First-principles data

When MgCdZn2S4 (Pm) is calculated with GGA-PBEsol, the lowest ω_opt(Γ) (< 0 if imaginary) is 46.17 cm-1, the mean clamped-ion dielectric constant is 5.621 and the directionally averaged long-wavelength refractive index is 2.371.
We ran GGA-PBE on HfSnSi₂O₈ (Immm) and found that its incompressibility is 224 GPa.
We ran BLYP on BaAl4 (I4/mmm) and found that its V/N is 26 Å³ per atom.
We ran r²SCAN on WMoP₃Bi (Cm) and found that its average nearest-neighbor distance at the 4-coordinate Bi site is 2.730 Å.
We ran GGA-PBE on CdHgS₂ (P3m1) and found that its calculated E_gap is 0.2 eV.
We ran PBE+D3(BJ) on SnSSe (P-3m1) (-2.4% biaxial strain parallel to (0001)) (remark: doubtful) and found that its mean clamped-ion dielectric constant is 9.826.
We ran GGA-PBEsol on ferroelectric lithium metatantalate (R3c) (under uniaxial strain of -0.5% in the [11-20] direction) (remark: doubtful) and found that its me* is 0.94 m0.
We ran HSE06@PBE on K2CO3 (P63/mmc) (+3% uniaxial strain along [0001]) and found that its calculated E_gap is 5.0 eV.
We ran LDA on NbOs₂Al (Fm-3m) and found that its V/N is 15 Å³ per atom.
We ran GGA-PBEsol on InScO₃ (R32) and found that its crystallographic density Dx is 5.677 g/cm³, its ⟨dNN⟩ is 2.092 Å, its length of lattice vector a is 5.399 Å, its lattice parameter c is 14.45 Å and its average nearest-neighbor distance at the 6-coordinate Sc site is 2.123 Å.
When protactinium(V) oxybromide (PaOBr₃) (C2/m) (+1.2% shear, axes [100] and [010]) is calculated with r²SCAN+D3(BJ), the strain energy is 0.059 meV atom⁻¹ and the σ_shear is 0.054 GPa.
When YGaN₂ (R-3m) (at the lattice parameters of ScGaN₂) is calculated with WC, the calculated direct gap Eg,dir is 2.331 eV.
In the lab, GeTe (R3m) shows a hole mass of 0.3 m_e (2e+20 carriers per cm³, density-of-states). We ran WC on α-germanium(II) telluride (+0.8% biaxial strain parallel to (11-20)) and found that its hole effective mass (harmonic mean over directions) is 0.136 m0.
In the lab, Ge (Fd-3m) shows a volume of 22.63 Å³/atom (298 K, diffraction). When diamond-cubic germanium (Fd-3m) is calculated with WC, the V/N is 23 Å³ per atom.
We ran GGA-PBE on V₂Nb₃CN₄ (Immm) and found that its V/N is 10 Å³ per atom.
When CdMn₃Se₄ (P3m1) (biaxially strained by +2.4% in the (0001) plane, cell otherwise fixed) is calculated with optB86b-vdW+U, the largest atomic spin magnetic moment is 4.613 μ_B.
When In3GaO6 (R-3) (R-3 order with 12% unlike pairs) is calculated with PBE+D3(BJ) (remark: doubtful: it includes the strain energy of another functional's geometry), the heat of formation is -1.6 eV atom⁻¹.
When L12 Fe₃Pt (Pm-3m) (+2.4% biaxial strain parallel to (001)) is calculated with GGA-PBE, the calculated E_gap is 0.0 eV.
We ran GGA-PBEsol on CuAuRe₂O₈ (I-4) (at the lattice parameters of NaAuRe₂O₈) and found that its calculated E_gap is 0.6 eV.
When Na2AuClBr2 (P3m1) is calculated with WC, the calculated E_gap is 1.1 eV.
In experiments on Mo5B2Si (I4/mcm), a = 6.01, c = 11.03 Å (Cr5B3 type (D8l)) and the density is 8.8 g/cm³ (T2, tetragonal D8). We ran r²SCAN on T2-Mo₅B₂Si and found that its length of lattice vector a is 6.030 Å, its lattice parameter c is 11.10 Å, its crystallographic density Dx is 8.714 g/cm³, its ⟨dNN⟩ is 2.296 Å, its minimum first-shell distance around Si is 2.568 Å and its maximum distance from Si to its first-shell neighbors is 2.775 Å.
We ran r²SCAN on tantalum monophosphide (TaP) (P-6m2) (-0.75% biaxial strain parallel to (11-20)) and found that its out-of-plane strain normal to (11-20) is 0.642 %.
When KH₂PO₃S (Cm) (+1% biaxial strain parallel to (010)) is calculated with GGA-PBEsol, the strain energy is 0.103 meV atom⁻¹ and the mean biaxial stress (tension positive) is 0.376 GPa.
We ran PBE+D3(BJ) on trigonal tellurium (P3₁21) (under uniaxial strain of +2% in the [1-100] direction) and found that its strain energy is 1.160 meV atom⁻¹ and its uniaxial stress σ (positive in tension) is 0.575 GPa.
We ran GGA-PBE on In₃AlP₂Sb₂ (R3m) (under uniaxial strain of -0.5% in the [11-20] direction) and found that its strain energy is 0.070 meV atom⁻¹ and its uniaxial stress σ (positive in tension) is -0.228 GPa.
When ZrSi₂O₆ (C222) ([100] axis strained by +2%, remaining dimensions unchanged) is calculated with rigid-ion Morse (force field), the strain energy is 3.299 meV atom⁻¹ and the uniaxial stress σ (positive in tension) is 2.957 GPa.
We ran LDA on TiWTaC₃ (P3m1) (-0.5% biaxial strain parallel to (0001)) and found that its electronic DOS in a window of about ±0.2 eV centered on the Fermi energy is 0.344 states/eV per atom.
We ran GGA-PBE on SnSi₂O₆ (C222) and found that its V/N is 16 Å³ per atom.
When AlB3N4 (P3m1) (-1% biaxial strain in the (11-20) plane) is calculated with GW (G₀W₀@PBE), the calculated E_gap is 5.1 eV.
We ran PET-MAD-S 1.6 (machine-learned potential) on AlY₆Li (P-6m2) (remark: without LO-TO splitting) and found that its highest Γ-point phonon frequency is 303 cm-1.
We ran PW91 on Al₂InN₃ (Cmc2₁) and found that its calculated direct gap Eg,dir is 2.260 eV.
When Mo2Al2Cu (I4mm) is calculated with r²SCAN, the V/N is 14 Å³ per atom.